Calculated properties

At the r²SCAN+rVV10 level, CuPS3 in P4_2/mnm, no. 136 shows a volume of 20 Å³ per atom.

According to r²SCAN, Li15Mg3N7 in P3m1, no. 156 has a volume of 9 Å³ per atom.

According to r²SCAN, AcInLi2Se4 in I-42m, no. 121 has a volume of 25 Å³ per atom.

At the r²SCAN level, BaBiO3 in P-1, no. 2 shows a volume of 17 Å³ per atom. In the lab, BaBiO3 (C2/m) shows a volume of 16.42 Å³/atom (diffraction).